Simulation summary

According to r²SCANh, A-type La2O3 has an enthalpy of formation of -3.7 eV per atom. Experiment gives it a formation enthalpy of -1790 kJ/mol (298 K, thermochemical tables).